First-principles data

When VF2Cl [No. 123] ((110) biaxial strain, ε = +1.5%) is calculated with PBE, the volume per atom is 18.4 Å3/atom.
Experiment gives unstrained HgBr2 (Cmc21) a volume of 32.73 Å³/atom (diffraction). When HgBr2 (mercury(II) bromide) [No. 137] ((001) biaxial strain, ε = -2%) is calculated with PET-MAD-S 1.6+D3(BJ) (machine-learned potential), the volume per atom is 32.4 Å3/atom.
We ran r²SCAN on Co2PtNiSi4 [No. 6] (uniaxial [010] strain of +2.4%) and found that its volume per atom is 12.6 Å3/atom.
We ran PBEsol on Sr2Cu2SiGe [No. 25] ((001) biaxial strain, ε = -2%) and found that its volume per atom is 22.0 Å3/atom.
When ZrLi [No. 221] is calculated with SCAN, the volume per atom is 18.9 Å3/atom.
When zinc-blende gallium bismide [No. 216] is calculated with r²SCAN, the volume per atom is 31.9 Å3/atom.
We ran EAM (force field) on FePdCo2 [I4/mmm] and found that its volume per atom is 12.3 Å3/atom.
When Be2RuPt [P4/mmm] (at 2 GPa) is calculated with SevenNet-0 (machine-learned potential), the volume per atom is 11.1 Å3/atom.
When Ga2NP [R3m] is calculated with LDA, the volume per atom is 15.3 Å3/atom.
When InP (F-43m) is measured, the volume is 25.27 Å³/atom (diffraction). We ran PW91 on InP (indium(III) phosphide) and found that its volume per atom is 26.5 Å3/atom.
In experiments on K2TeCl6 (Fm-3m), the volume is 28.96 Å³/atom (diffraction). When cubic potassium hexachlorotellurate(IV) is calculated with PBEsol, the volume per atom is 28.4 Å3/atom.
When unstrained SrC2 (C2/c) is measured, the volume is 19.25 Å³/atom (diffraction). When monoclinic strontium dicarbide (uniaxial [001] strain of -1%) is calculated with optB88-vdW, the volume per atom is 19.2 Å3/atom.
When NaLi2CuO2 [No. 107] ((001) biaxial strain, ε = -1.5%) is calculated with SevenNet-l3i5 (machine-learned potential), the volume per atom is 11.9 Å3/atom.
We ran PBEsol on Li5TaO5 [C2/m] and found that its volume per atom is 9.9 Å3/atom.
When FeNiF4 [No. 65] is calculated with PBE, the volume per atom is 12.0 Å3/atom.
In the lab, NaCl (Fm-3m) shows a volume of 22.43 Å³/atom (diffraction). When NaCl (table salt) is calculated with r2SCAN+D3(BJ), the volume per atom is 21.4 Å3/atom.